PBE run on Bi2Te3 (R-3m) (remark: without LO-TO splitting) finished: highest zone-center phonon = 137 cm⁻¹; vs observed: highest zone-centre phonon = 134 cm⁻¹ (tetradymite, Raman spectroscopy)
a calculation of effective masses (r²SCAN on HSE06's structure, without spin-orbit coupling) run on AlAsSi3 (No. 9) finished: mean hole mass = 0.33 mₑ, density-of-states mass of the electrons = 0.63 mₑ, electron mass in the lightest direction = 0.23 mₑ, electron mass in the heaviest direction = 0.79 mₑ, electrons' distance to the next band at their edge = 0.86 eV, density-of-states mass of the holes = 0.83 mₑ
PBEsol, with the gap widened to HSE06's run on NaSe2Ta (No. 194), carriers: electrons finished: electronic permittivity with the gap widened to HSE06's = 10.6, static permittivity with the gap widened to HSE06's = 12.3
r²SCAN+rVV10 run on Mg2ZnBN3 (P-6m2) finished: calculated Kane energy of the transition across the least direct gap = 2.35 eV
r²SCAN+rVV10 run on ClFGe (No. 14) finished: density = 3.34 g/cm³, energy above competing phases = 16 meV/atom, cohesive energy = 3.66 eV/atom
r2SCAN run on Cd3O11RbV3 (No. 14) finished: magnetic moment = 0.00 μB per atom
r²SCAN, for the best-conducting or the mean polarisation run on LaIrSi-type AsBaPt finished: energy of the lowest plasmon for the best-conducting or the mean polarisation = 11.66 eV
r2SCAN run on KLiCd2Bi2 (P-3m1), temperature: 300, doping: 20 finished: conductivity mass with 10²⁰ electrons per cm³ at 300 K = 0.19 mₑ, complexity factor with 10²⁰ electrons per cm³ at 300 K = 1.9, conductivity mass with 10²⁰ holes per cm³ at 300 K = 0.35 mₑ, complexity factor with 10²⁰ holes per cm³ at 300 K = 9.1, peak power factor with holes at 300 K for 10 fs along the best axis = 26.9 μW/(cm K²)
r2SCAN run on CaMgPd (Pnma) finished: share of sunlight that a flat surface absorbs = 30 %, plasmonic quality −ε1/ε2 at 633 nm = 1.24, reflectance at 633 nm = 74 %, transmittance of daylight through a film 10 nm thick = 40 %, contrast of the reflectance between polarisations at 633 nm = 3 points, mean ε2 of the transitions between bands from 800 to 2500 nm = 38.4
HSE06 run on Ag2Se (I41/amd) finished: calculated band gap = 0.00 eV; vs observed: Ag2Se (β): band gap = 0.07 eV
r2SCAN run on Mg9Se8I2 (P-4m2) finished: electronic permittivity = 4.06
TASK run on Zn2(BO3)(OH) (P21) finished: calculated excess of the least direct gap over the band gap in TASK = 0.18 eV
r2SCAN run on AsPdZn (No. 216) finished: width of the hyperbolic range of photon energy = 0.00 eV, chroma C* = 6, lightness L* = 70, redness a* = 2, yellowness b* = -6, least plasma energy over polarisations = 6.44 eV
r2SCAN run on ordered Cs0.5Na0.5As (No. 19) finished: volume = 33.4 Å³ per atom
perturbation theory for the dielectric response (r²SCAN) run on Na2ZnSe2 (Ibam) finished: electronic permittivity behind the polarons = 4.58
PBEsol run on Li2CdGe (F-43m) finished: formation energy = -0.32 eV per atom
r2SCAN run on As2Mn2Zn (No. 8) finished: electron effective mass = 0.89 electron masses
r2SCAN run on F2OPb2 (No. 137) finished: shear modulus = 18 GPa, Young's modulus = 46 GPa
PBEsol run on LaPdSi (P213) finished: magnetic moment = 0.00 μB per atom
HSE06 run on chalcopyrite CuInTe2 finished: calculated least direct gap = 1.04 eV, density = 5.89 g/cm³, energy above competing phases = -66 meV/atom; vs observed: band gap = 0.95 eV (chalcopyrite, 298 K), density = 6.1 g/cm³ (chalcopyrite)
r2SCAN run on K2O5S2 (No. 11) finished: volume = 17.6 Å³ per atom; vs observed: volume = 17.50 Å³/atom (diffraction)
r²SCAN+rVV10 with independent particles and HSE06's gap run on K2CuAs (Cmcm) finished: electronic permittivity by independent particles = 6.09, spread of the onset of absorption between polarisations = 0.44 eV, limiting solar efficiency of a film 500 nm thick = 15.5 %, absorption coefficient at 589 nm = 0.39 per μm
PBEsol run on NaPd3Si2 (No. 74) finished: density = 6.80 g/cm³, states at Fermi level = 0.23 per eV per atom; vs observed: NaPd3Si2 (orthorhombic, Imm2): density = 6.68 g/cm³ (directly measured, not X-ray density)
PBEsol run on NaCoBeH6 (P3m1) finished: density = 1.81 g/cm³